DFT results

PBEsol gives hexagonal MoP (#194) (+1.5% axial strain in the [1-100] direction) a mean atomic volume of 14 Å³ per atom. As measured, unstrained MoP (P-6m2) has a volume of 14.35 Å³/atom (diffraction).
vdW-DF gives Nb2CN (Fd-3m) (remark: doubtful: it includes the strain energy of another functional's geometry) a relative energy E_rel (reference: R-3m ordering) of 6.481 meV per atom.
PBE gives hexagonal Ni2FeCrP2 (#189) (biaxially strained by -1.5% in the (0001) plane) a mean atomic volume of 11 Å³ per atom.
rigid-ion Morse (force field) gives B4 MgO (biaxially strained by -2% in the (10-10) plane) a strain-induced change in total energy of 2.940 meV per atom and an average in-plane stress (σ_xx + σ_yy)/2 (tensile > 0) of -1.888 GPa.
GLLB-SC predicts that monoclinic Y2SiGeO7 (#8) (ε = -3% along [010], all other strain components zero) (remark: doubtful) has a harmonic mean of the directional hole effective masses of 2.961 m₀.
SCAN gives tetragonal ordered Hf0.5Ti0.5N (#123) a mean atomic volume of 11 Å³ per atom.
PBE predicts that cubic SnBaO3 (-0.5% axial strain in the [111] direction) has a calculated bandgap of 0.9 eV. Experimentally, unstrained SnBaO3 (perovskite, Pm-3m) has a band gap of 3.0 eV (approximate).
PBE+D3(BJ) predicts that monoclinic PtZrSe4 (#12) has a mean atomic volume of 23 Å³ per atom.